According to DFT (r2SCAN), orthorhombic CdAlON (Pmc21) has a formation energy from the elements of -1.48 eV per atom. At the DFT (r2SCAN) level, tetragonal LaMg4Tl2 (P42/mnm) shows a formation energy from the elements of -0.25 eV per atom. According to hybrid DFT (HSE06), Zn2AlO2N (Cmc21) has a formation energy from the elements of -1.58 eV per atom. According to DFT (r2SCAN), rhombohedral HoOF has a formation energy from the elements of -4.28 eV per atom. In the lab, it shows a formation enthalpy of -1220 kJ/mol (powder, 298 K, oxide melt drop solution calorimetry). According to r²SCAN+U, orthorhombic LuCuO3 (Pnma) has a formation energy from the elements of -2.25 eV per atom. At the r²SCAN+rVV10 level, monoclinic Ag2CdSiTe2Se2 (C2) shows a formation energy from the elements of -0.29 eV per atom. According to rev-vdW-DF2, trigonal Pd2AuTe6 (P-31m) has a formation energy from the elements of -0.25 eV per atom. According to DFT (r2SCAN), trigonal KNa2 (P-3m1) has a formation energy from the elements of 0.03 eV per atom. When KNa2 (C14, P63/mmc) is measured, the formation enthalpy is -3.01 kJ/mol. At the r²SCAN+rVV10 level, monoclinic Ca3Ge2P4 (P21/c) shows a formation energy from the elements of -0.95 eV per atom. According to DFT (r2SCAN), CuFeIrS4 (Imma) has a formation energy from the elements of -0.47 eV per atom. At the DFT (r2SCAN) level, orthorhombic Ca2Ag5 (Ibam) shows a formation energy from the elements of -0.21 eV per atom. At the DFT (PBEsol) level, Ti6C5 (P-3m1) shows a formation energy from the elements of -0.85 eV per atom.